{"formula": "cubic perovskite CaSnO3", "case": "scandium-for-calcium substitution (Sc_Ca), 1 out of 8", "xc": "rev-vdW-DF2", "remark": "doubtful", "net spin magnetization integrated over the cell [Bohr magnetons]": 0.481, "maximum atom-resolved spin moment [Bohr magnetons]": 0.419}
{"formula": "BiSb3Te6", "sg": "Cm", "case": "(010) surface, 4.3 Å film", "xc": "PBEsol", "surface energy σ [J/m²]": 0.24}
{"formula": "trigonal TiSiCSn", "sg": "P3m1", "xc": "SevenNet-l3i5 (machine-learned potential)", "ΔE_f [eV per atom]": 0.58}
{"formula": "trigonal SnSi5C6", "sg": "P3m1", "case": "neutral silicon-on-tin antisite (Si_Sn), 48-atom supercell, referenced to the pure elements", "xc": "PBE", "remark": "doubtful: it includes the strain energy of another functional's geometry", "E_f [eV]": -3.66}
{"formula": "tetragonal CrFeNiCu", "sg": "P4mm", "xc": "PBEsol", "calculated bandgap energy [eV]": 0.00}
{"formula": "AuCu3-type YIn3", "sg": "Pm-3m", "xc": "PET-OMAD-S (machine-learned potential)", "mean atomic volume [Å3/atom]": 23.8, "lab value": "volume = 24.33 Å³/atom (diffraction)"}
{"formula": "monoclinic PtCu2 (0 0 1)", "sg": "P21/m", "case": "12.8 Å slab", "xc": "r2SCAN", "calculated bandgap energy [eV]": 0.00}
{"formula": "monoclinic InGaAlN3", "sg": "Cm", "case": "neutral vacant aluminum site (Va_Al) (site 1 of 2), supercell of 24 atoms", "xc": "PBE", "mean radial displacement of the defect's first coordination shell (positive outward) [Å]": 0.296, "largest displacement magnitude among host-lattice atoms [Å]": 0.383}
{"formula": "orthorhombic Ru2Si", "sg": "Pnma", "case": "neutral vacant ruthenium site (Va_Ru) (site 2 of 2), 24-atom cell, Ru-rich growth conditions", "xc": "PBEsol", "E_f [eV]": 1.86}
{"formula": "antifluorite Li2S", "sg": "Fm-3m", "case": "(111) surface, 9.9 Å film", "xc": "LDA", "electron affinity χ [eV]": 1.33}
{"formula": "monoclinic SrSiN2 (0 1 0)", "sg": "P21/c", "case": "3.6 Å slab", "xc": "PBEsol", "calculated minimum direct energy gap [eV]": 1.538, "lab value": "bulk SrSiN2 (P21/c): band gap = 4.2 eV (powder, diffuse reflectance)"}
{"formula": "monoclinic Cd2Zn4S3Te3", "sg": "Cm", "case": "gallium-for-cadmium substitution (Ga_Cd) (next to 2 S and 2 Te), 1 out of 6", "xc": "r2SCAN", "lattice constant a [Å]": 13.81, "unit-cell edge length b [Å]": 4.195, "unit-cell edge length c [Å]": 11.77, "mean distance between the dopant and its 4 nearest neighbours [Å]": 2.538, "lattice volume change on a per-atom basis [%]": -0.404}
{"formula": "rutile GeO2", "sg": "P42/mnm", "case": "indium-for-germanium substitution (In_Ge), 1 out of 8", "xc": "PBEsol", "substitutional energy [eV]": 2.92}
{"formula": "galena (PbS)", "sg": "Fm-3m", "case": "(1 1 0) slab, 10.4 Å slab", "xc": "PBEsol", "workfunction [eV]": 4.25, "lab value": "PbS (Fm-3m): work function = 4.8 eV"}
{"formula": "trigonal S", "sg": "P3121", "case": "antimony at a substitutional site (Sb_S), 1 out of 27", "xc": "PET-OMat-S (machine-learned potential)", "substitutional energy [eV]": 0.37}
{"formula": "monoclinic SnPtSe4", "sg": "P2/c", "case": "2D slab, 1-layer", "xc": "HSE06", "electron affinity χ [eV]": 4.38}